First-principles data

PBEsol gives the ordered Sn0.5Ge0.5S0.5Se0.5 (11-20) surface (R3m) (8.0 Å thick film) a calculated bandgap energy of 0.7 eV.
Experimentally, bulk NaSbTe2 (alloy, Fm-3m) has a band gap of 0.47 eV. PBE0@PBE predicts that the NaSbTe2 (11-20) surface (R-3m) (6.5 Å thick film) has a calculated bandgap energy of 1.1 eV.
LDA (VWN) gives an isolated sheet of ordered SnS1.5Se0.5 (Pm) (2 monolayers) a calculated bandgap energy of 0.8 eV.
Experiment gives bulk ZrNCl (R-3m) a band gap of 2.5 eV. r2SCAN+D3(BJ) predicts that an isolated sheet of beta-zirconium nitride chloride (2 monolayers) has a calculated bandgap energy of 2.1 eV.